DFT results

| Compound | Space group | Case | experiment | Method | Result |
|---|---|---|---|---|---|
| tetragonal rubidium sodium chromium fluoride (Rb<sub>4</sub>NaCr<sub>3</sub>F<sub>12</sub>) | I4<sub>1</sub>md, #109 | - | - | r2SCAN+U | E<sub>form</sub> -3.01 eV/atom |
| hexagonal BiF<sub>3</sub> (bismuth trifluoride) | P6<sub>3</sub>/m, #176 | - | - | DFT (r2SCAN) | net magnetization 0.00 Bohr magnetons per atom |
| trigonal magnesium manganese iridium oxide (MgMnIrO<sub>6</sub>) | P312, #149 | - | - | DFT (r2SCAN) | atomic volume 10.5 A^3/atom |
| hexagonal intermetallic SrNi<sub>5</sub> | P6/mmm, #191 | wavelength: 633, thickness: 10 | - | DFT (r2SCAN) | minimum plasma energy over polarizations 4.04 eV; optical reflectivity at a wavelength of 633 nm 63 %; −ε′/ε″ (633 nm) 0.40; color coordinate L* 82; a* value 0.00; CIELAB b* 7 |
| monoclinic Cr<sub>2</sub>O(PO<sub>4</sub>) | C2/c, #15 | - | - | r2SCAN+U | E<sub>form</sub> -2.33 eV/atom |
| triclinic Fe<sub>4</sub>O<sub>5</sub>(OH)<sub>3</sub> | P1, #1 | - | - | r2SCAN+U | net magnetization 0.00 Bohr magnetons per atom |
| rhombohedral Ba<sub>2</sub>NCl | R-3m, #166 | - | - | DFT-PBE | E<sub>form</sub> -1.35 eV/atom |
| tetragonal barium indium selenide (BaIn<sub>2</sub>Se<sub>4</sub>) | P4/nbm, #125 | - | BaIn2Se4 (Fddd): band gap 2.62 eV (single crystal, 11 K, optical energy gap) | hybrid DFT (HSE06) | computed minimum direct energy gap 2.77 eV |